Computed values

r²SCAN run on tetragonal ordered ZnGe0.5Si0.5N2 (I-42m, #121), -1% strain applied along the [001] axis finished: volume = 10.7 Å^3/atom
GGA-PBEsol run on monoclinic Rb2NaTlI4 (P2/m, #10) finished: volume = 42.6 Å^3/atom
r²SCAN run on orthorhombic LuIrCoIn (Imm2, #44) finished: volume = 16.7 Å^3/atom
r²SCAN run on ScAl3Ga2N6 (P3m1) finished: volume = 11.4 Å^3/atom
r²SCAN run on Tl2WO4 (I-42m) finished: volume = 26.5 Å^3/atom
LDA run on delafossite LaCuO2 (R-3m) finished: volume = 17.5 Å^3/atom; vs experiment: volume 18.10 Å³/atom (diffraction)
GGA-PBEsol run on tetragonal SrPt2B2N (I4/mmm, #139), under 5 GPa pressure finished: volume = 12.6 Å^3/atom
r2SCAN+SOC run on rhombohedral Y2GeS (R-3m, #166) finished: volume = 23.6 Å^3/atom